| Formula | Space group | Case | Functional | Remark | Result | experiment |
|---|---|---|---|---|---|---|
| Ga$_{3}$Al$_{2}$P$_{2}$As$_{3}$ | Imm2 | (100) surface plane, 4.0 Å thick film | PBE | - | mean nearest-neighbour (NN) spacing 2.353 Å; film thickness t from the outermost nuclear positions 2.847 Å; shortest interatomic distance 2.307 Å | - |
| NiO | R$\bar{3}$m | chromium atom occupying a nickel lattice site (CrNi), 1-in-14 replacement | PBEsol | doubtful: the moment doesn't fit the electron count, so bands are partly filled on this k-mesh | computed widest DOS gap near the Fermi level E$_{F}$ 0.703 eV; computed energy separation between the highest filled and lowest empty states 0.000 eV | undoped NiO (R-3m): band gap 4.0 eV (powder, O K-edge x-ray emission and absorption) |
| orthorhombic NiGe | - | (001) surface plane, 8.8 Å thick film | PBEsol | - | electronic DOS in a window of about ±0.2 eV centered on the Fermi energy 0.513 states/eV per atom | - |
| SnSiGe$_{2}$ | Pmn2$_{1}$ | (100) surface plane, 6.2 Å layer with hydrogen surface passivation | PBEsol | - | computed band gap E$_{g}$ 1.29 eV | - |
| rutile MnF2 | P42/mnm | - | HSE06 | - | computed widest DOS gap near the Fermi level E$_{F}$ 4.843 eV; computed energy separation between the highest filled and lowest empty states 4.843 eV; largest local spin magnetic moment μ$_{spin}$ 4.642 Bohr magnetons | band gap 9.0 eV (rutile), ordered moment 5 μB (rutile, for Mn) |
| Ca$_{4}$PAsI$_{2}$ | C2/m | - | HSE06@PBE | - | computed band gap E$_{g}$ 2.40 eV | - |
| CsSbO2 | C2/c | (001) surface, 9.4 Å film | BLYP+D3 | - | conduction band minimum below the vacuum level 1.56 eV | - |
| La2Pt3AuSi4 | Amm2 | - | LDA | - | computed band gap E$_{g}$ 0.00 eV | - |
| V$_{2}$S$_{3}$Se | P3m1 | tellurium atom occupying a sulfur lattice site ($\mathrm{Te_{S}}$) (site 3 of 3), 1-in-12 replacement | LDA | - | electronic DOS in a window of about ±0.4 eV centered on the Fermi energy 0.651 states/eV per atom; spin polarisation in the vicinity of the Fermi level -7.73 %; net μ$_{spin}$ per cell 4.732 Bohr magnetons; largest local spin magnetic moment μ$_{spin}$ 0.724 Bohr magnetons | - |
| Hf$_{2}$SnGeO$_{8}$ | Immm | - | TPSS | doubtful: it includes the strain energy of another functional's geometry | E$_{form}$ -2.60 eV/atom | - |
| InBi | P4/nmm | (100) surface, 12.2 Å film | PBE | - | computed band gap E$_{g}$ 0.00 eV | - |
| TiPBr | Pmmn | freestanding sheet, 1 ML | LDA | doubtful | electronic DOS in a window of about ±0.2 eV centered on the Fermi energy 0.185 states/eV per atom | - |
| Th3B2C3 | P2/m | - | PBEsol | - | cell length a 3.629 Å; lattice parameter b 3.764 Å; cell length c 9.182 Å; mass per unit volume 10.14 g/cc; mean nearest-neighbour (NN) spacing 2.059 Å; cell angle beta (conventional cell) 100.3 degrees | a = 3.703 Å (single crystal, single-crystal X-ray diffraction, on the paper's own axes), density 9.94 g/cm³ (from unit cell) |
| Fe$_{3}$Ga | P4/mmm | tin atom occupying a gallium lattice site (SnGa), -0.75% biaxial strain in the (001) plane, 1/8 doping | PBEsol | - | cell length a 3.591 Å; cell length c 3.663 Å; mean distance between the dopant and its 12 nearest neighbours 2.612 Å; relative change in volume per atom 1.520 % | - |
| Hf$_{4}$ZrTi$_{2}$IrSi$_{8}$ | Pm | - | PET-OMat-S (machine-learned potential) | - | polycrystalline transverse sound velocity 2.995 km/s; Debye temperature from elastic constants 392.5 K | - |
| ZrSeS$_{2}$ | - | tantalum atom occupying a zirconium lattice site (TaZr) (next to 4 S and 4 Se) in a sheet, 1-in-8 replacement | r2SCAN | doubtful | WF 4.98 eV | - |
| TiO$_{2}$ | - | slab cut parallel to the (001) plane, approximately 9 Å thick | PBE | - | conduction band minimum below the vacuum level 3.89 eV | - |
| Ga$_{3}$PSb$_{2}$ | Imm2 | (010) surface plane, 6.3 Å thick film | PBE | - | conduction band minimum below the vacuum level 4.72 eV | - |
| Sb$_{4}$Se$_{3}$Te$_{3}$ | C2/m | - | PET-OMat-S (machine-learned potential) | - | E$_{form}$ -0.19 eV/atom | - |
| NaSbTe$_{2}$ | R$\bar{3}$m | (11$\bar{2}$0) surface plane, 8.7 Å thick film | PET-OMat-S+D3(BJ) (machine-learned potential) | - | surface energy 0.46 J m-2 | - |
| FeNiB$_{2}$ | P2$_{1}$/m | (010) surface plane, 7.5 Å thick film | PET-OMat-S (machine-learned potential) | - | surface energy 2.81 J m-2 | - |
| WSSe | R3m | freestanding sheet, 2-layer-thick film | LDA | doubtful | VBM depth below vacuum 5.92 eV | - |
| Ga$_{2}$NP | P3m1 | neutral missing nitrogen atom (VN), 36-atom supercell, referenced to the pure elements | PBE | - | E$_{form}$ 1.47 eV | - |
| InGaSeTe | R3m | - | PET-OMAD-S+D3(BJ) (machine-learned potential) | - | V/N 27.5 Å³/atom | - |
| Sn$_{2}$GeSiO$_{8}$ | Cmm2 | (010) surface plane, 9.6 Å thick film | PBEsol | - | mean nearest-neighbour (NN) spacing 1.838 Å; film thickness t from the outermost nuclear positions 9.051 Å; shortest interatomic distance 1.692 Å | - |
| Sn$_{2}$Si$_{3}$C$_{4}$Ge | R3m | - | PBEsol | - | electronic DOS in a window of about ±0.2 eV centered on the Fermi energy 0.112 states/eV per atom | - |
| TaW5Mo2 | Pm | - | PBE | - | electronic DOS in a window of about ±0.4 eV centered on the Fermi energy 0.460 states/eV per atom | - |
| HInO$_{2}$ | Pmn2$_{1}$ | (100) surface plane, 6.7 Å thick film | PBE | - | computed min. direct gap 1.626 eV | HInO2 (Pmn21): optical gap 3.7 eV (at an unstated temperature, by diffuse reflectance, on a powder) |
| InGaAlAs$_{3}$ | P3m1 | (11$\bar{2}$0) surface plane, 8.2 Å thick film | PBEsol | - | surface energy 0.62 J m-2 | - |
| CuGaSSe | Cc | I substituting for S, under +0.75% of biaxial strain in the (001) plane ({001} on the underlying tetragonal axes), 1 in 8 | PBE | - | cell length a 7.865 Å; lattice parameter b 7.868 Å; cell length c 6.823 Å; mean distance between the dopant and its 4 nearest neighbours 2.768 Å; relative change in volume per atom 3.355 % | - |
| TiSiO$_{4}$ | C2 | - | LDA | doubtful: it includes the strain energy of another functional's geometry | E$_{form}$ -3.10 eV/atom | - |
| VNbC2 | R-3m | neutral O interstitial, 28-atom cell | PBEsol | - | electronic DOS in a window of about ±0.4 eV centered on the Fermi energy 0.415 states/eV per atom | - |